Computed values

Crystal	Symmetry	System	Method	Result	observed
CdIn6As4Sb3	P1	far pair	DFT-PBE	defect–defect interaction energy (negative if attractive) 0.079 eV	-
SiO2 (silica)	I-4, #82	(110) surface, 18.8 Å thick layer	PBE0@PBE	calculated smallest direct gap 6.401 eV	bulk SiO2 (P42/mnm): optical gap 8.75 eV (single crystal, 290 K, optical absorption threshold)
Ru3 Ta1 (111)	Pm-3m, #221	8.9 Å thick layer	PET-OMAD-S (machine-learned potential)	surface formation energy 2.54 J/m^2	-
Cd2 Mg1 Te4 Zn1	I-4, #82	Al-for-Cd substitution (site 2 of 2), substituted fraction x = 1/8	MACE-MPA-0+D3(BJ) (machine-learned potential)	substitutional energy 0.53 eV	-
Mo1 Re1 S4	Pm, #6	ultrathin sheet, layer count 2	PBE+D3(BJ)	workfunction 4.42 eV	-
As1 Br1 Ta1	R3m, #160	ultrathin sheet, layer count 4	DFT (LDA)	D(E) averaged from about 0.2 eV below to about 0.2 eV above EF 0.986 states/eV per atom	-
zinc blende tin carbide (110)	-	H-terminated 10.8 Å slab	DFT (LDA)	EA 2.99 eV	-
Al1 Ga1 P1 Sb1	R3m, #160	neutral Al antisite on the P site, supercell size: 28 atoms	DFT-PBEsol	D(E) averaged from about 0.4 eV below to about 0.4 eV above EF 0.211 states/eV per atom	-